Computed values

Crystal	Space group	System	Functional	Result	measured
AlGaInP<sub>3</sub>	#156	+2% biaxial (0001) strain at constant perpendicular cell length	DFT (PBE)	electron effective mass 0.12 m_e	-
InAg<sub>3</sub>	#65	-	DFT (PBEsol)	mean atomic volume 18.3 Å3/atom	InAg3 (Pm-3m): volume 17.79 Å³/atom (diffraction)
NiIrSi<sub>2</sub>	#31	-	rSCAN	near-Fermi-level density of states (DOS, window half-width ≈ 0.2 eV) 0.162 states/eV per atom	-
CdIn<sub>2</sub>O<sub>4</sub>	#139	pressure: 4 GPa	DFT (PBEsol)	mean atomic volume 12.6 Å3/atom	CdIn2O4 (Fd-3m) at ambient pressure: volume 13.75 Å³/atom (diffraction)